Simulation summary

ZnTe [R3m, no. 160] by TM -> electron effective mass m* 0.11 m0 [experiment: ZnTe (F-43m): electron mass = 0.13 m_e]
Li3NbS2Se2 [Cmm2, no. 35] by SOGGA -> electron effective mass m* 1.68 m0
C2H3N [Cmc2_1, no. 36], at 3 GPa by rVV10 -> electron effective mass m* 1.01 m0
TeO2 [C2/c], +1.5% shear strain between [100] and [010] by HSE06+D3 -> electron effective mass m* 0.49 m0